Calculated properties

Calculations on a film with its surfaces parallel to the (0001) planes of Ta$_{2}$Nb$_{5}$ (~13 Å thick ({111} of the parent cubic lattice), outermost Ta replaced by Ti) with HSE yield a work function of 3.50 eV.
With LDA, we obtain for a (110)-oriented Cr$_{3}$Si$_{4}$ surface (I4/mmm, #139) (8.5 Å thick film) a calculated band gap of 0.00 eV.
Calculations on a (11$\bar{2}$0)-oriented Co$_{2}$Pd$_{2}$Ni$_{3}$ surface (R3m, #160) (6.4 Å thick film) with r²SCAN yield a density of states within about 0.2 eV of the Fermi level of 0.822 states/eV per atom, a spin polarisation near the Fermi level of -62.92 % and a largest spin moment on one atom of 2.192 μB.
Calculations on a neutral Te vacancy (site 4 of 5) in Mg2Zn4SeTe5 (P3m1) (36-atom cell, from the pure elements) with MACE-MPA-0 (machine-learned potential) yield a formation energy of 3.16 eV.
Calculations on a (110)-oriented V$_{2}$MoAu surface (P4/mmm, #123) (6.6 Å thick film) with r²SCAN yield a mean distance to the nearest neighbour of 2.570 Å, a distance between the film's outermost nuclei of 4.385 Å and a shortest distance between two atoms of 2.503 Å.
Calculations on a (11$\bar{2}$0)-oriented Al$_{4}$PAsSb$_{2}$ surface (P3m1, #156) (6.2 Å thick film) with EV93 yield a calculated smallest direct gap of 0.836 eV.
With GGA-PBEsol, we obtain for F substituting for O (site 1 of 2) in CdBi2PbO6 (R3) (1 in 24) a calculated gap between filled and empty levels of 0.192 eV.
With BLYP, we obtain for vanadium at the Ti position in delta′-Ti$_{2}$N (I4$_{1}$/amd, #141) (25% V doping) a density of states within about 0.4 eV of the Fermi level of 0.589 states/eV per atom.
Calculations on beta-BiF$_{3}$ with HSE yield a lattice constant a of 6.525 Å, a lattice constant b of 7.015 Å and a lattice constant c of 5.108 Å. In experiments on it, a = 6.56, b = 7.017, c = 4.845 Å (powder XRD, on the paper's own axes).
Calculations on Sc$_{2}$SnN (P6$_{3}$/mmc, #194) with PET-OMat-S (machine-learned potential) yield a formation energy of -1.31 eV/atom.
Calculations on the (10-10) surface of Pd2AgSn2 (P-3m1) (7.8 Å film) with GGA-PBEsol yield a calculated band gap of 0.00 eV.
With HSE, we obtain for a film with its surfaces parallel to the (100) planes of SrPt$_{2}$ZnGe (around 9 Å in thickness, indices relative to the ordered structure's axes, outermost Pt exchanged for Pd) a work function of 3.62 eV.